{"compound": "tetragonal CdHfMg2", "space_group": "P4/mmm, tetragonal", "method": "LDA", "volume [Å^3/atom]": 19.6}
{"compound": "tetragonal Al2CoHfIr2Ti2", "space_group": "P-4m2, tetragonal", "method": "r²SCAN", "volume [Å^3/atom]": 14.8}
{"compound": "rhombohedral Bi2CaO6Zr", "space_group": "R3, rhombohedral", "method": "r²SCAN", "volume [Å^3/atom]": 15.1}
{"compound": "cubic Co8In3Mn4Zn", "space_group": "Pm-3m, cubic", "method": "PET-OMat-S (machine-learned potential)", "volume [Å^3/atom]": 12.8}
{"compound": "trigonal Ga2GeIr2", "space_group": "P-3m1, trigonal", "method": "r²SCAN", "volume [Å^3/atom]": 15.9}
{"compound": "cubic FeMgMnV", "space_group": "F-43m, cubic", "method": "MS-PBEl", "remark": "doubtful", "volume [Å^3/atom]": 14.7}
{"compound": "trigonal PtTe4Ti", "space_group": "P-3m1, trigonal", "method": "rev-vdW-DF2", "volume [Å^3/atom]": 26.4}
{"compound": "L12 Ir3Zr", "system": "at 2 GPa", "method": "GGA-PBEsol", "volume [Å^3/atom]": 15.1, "experiment": "Ir3Zr (Pm-3m) at ambient pressure: volume 15.33 Å³/atom (diffraction)"}
{"compound": "orthorhombic CeIn2", "space_group": "Cmmm, orthorhombic", "method": "SevenNet-l3i5 (machine-learned potential)", "volume [Å^3/atom]": 26.2}
{"compound": "orthorhombic BaHfSe3", "space_group": "Amm2, orthorhombic", "method": "GGA-PBEsol", "volume [Å^3/atom]": 27.6}
{"compound": "monoclinic ScSe2", "space_group": "C2/m, monoclinic", "method": "r²SCAN", "volume [Å^3/atom]": 24.5}
{"compound": "HP1-SiS2", "space_group": "P21/c", "system": "-1.2% uniaxial strain along [001]", "method": "rev-vdW-DF2", "volume [Å^3/atom]": 22.5, "experiment": "unstrained SiS2 (I-42d): volume 21.34 Å³/atom (diffraction)"}